crystal  space group  system  measured  method  remark  top zone-centre optical mode [cm-1]
ilmenite-type CaSnO₃  -  +1% uniaxial strain along [0001]  -  DFT-PBEsol  without LO-TO splitting  598
AlAs  -  -4.5% biaxial strain in the (001) plane  unstrained AlAs (zinc blende, F-43m): highest zone-centre phonon = 363 cm⁻¹ (Raman)  DFT-PBE  without LO-TO splitting  371
ordered In₀.₈Al₀.₂As₀.₂Sb₀.₈  R3m, No. 160  -  -  PET-OMAD-S (machine-learned potential)  without LO-TO splitting  309
ordered Ga₀.₅Al₀.₅P  R3m, No. 160  -  -  DFT-PBEsol  without LO-TO splitting  438
2H-SiC  P6₃mc, No. 186  +1.5% biaxial strain in the (0001) plane, other dimensions held  unstrained SiC (3-layer polytype, F-43m): highest zone-centre phonon = 795 cm⁻¹ (Raman)  Vashishta (force field)  without LO-TO splitting  972
ordered Ge₀.₃₇₅Si₀.₆₂₅  Cmm2, No. 35  -0.8% uniaxial strain along [010]  -  GFN1-xTB (tight binding)  without LO-TO splitting  435
MoS₂  -  2D sheet  -  DFT-PBE  without LO-TO splitting  458
SrCaSn2O6  P4/mmm  -  -  SevenNet-l3i5 (machine-learned potential)  without LO-TO splitting  744
Ag₂Hg  P6/mmm, No. 191  -  -  MACE-MPA-0 (machine-learned potential)  without LO-TO splitting  133
sudovikovite (PtSe₂)  -  -  -  DFT (LDA)  without LO-TO splitting  219
Lu₂Si₃O₉  P6₃/mcm, No. 193  -  -  MACE-MPA-0 (machine-learned potential)  without LO-TO splitting  1058
ordered Hg₀.₅Zn₀.₅Te  R3m, No. 160  +2.4% biaxial strain in the (0001) plane, other dimensions held  -  PET-MAD-S 1.6 (machine-learned potential)  without LO-TO splitting  165